First-principles data

compound; space group; method; result; measured
YBa2NbO6; P4/mmm, No. 123; GGA-PBEsol; "shear modulus (Hill average) 77.97 GPa; Young's modulus (Hill average) 197.0 GPa; elastic constant C11 283.6 GPa; elastic constant C12 75.18 GPa; elastic constant C13 63.05 GPa; elastic constant C33 278.7 GPa"; YBa2NbO6 (Fm-3m): Young's modulus 217 GPa (nanoindentation)
Sc2AuGaGe2; Pmm2; MACE-MPA-0 (machine-learned potential); "shear modulus (Hill average) 28.58 GPa; Young's modulus (Hill average) 77.47 GPa; Poisson's ratio (Hill average) 0.355; longitudinal speed of sound in a polycrystal 4.136 km/s; transverse speed of sound in a polycrystal 1.960 km/s; elastic Debye temperature 247.5 K"; -
AgInSSe; Cc, No. 9; PET-OMat-S (machine-learned potential); "shear modulus (Hill average) 15.23 GPa; Young's modulus (Hill average) 41.25 GPa; Poisson's ratio (Hill average) 0.354; longitudinal speed of sound in a polycrystal 3.621 km/s; transverse speed of sound in a polycrystal 1.723 km/s; elastic Debye temperature 192.3 K"; -
TaC; F-43m, No. 216; PET-MAD-S 1.6 (machine-learned potential); "shear modulus (Hill average) 79.65 GPa; Young's modulus (Hill average) 213.8 GPa; elastic constant C11 318.8 GPa; elastic constant C12 178.2 GPa; elastic constant C44 86.55 GPa"; "TaC (B1, Fm-3m): shear modulus 220 GPa (300 K); TaC (Fm-3m): Young's modulus 560 GPa"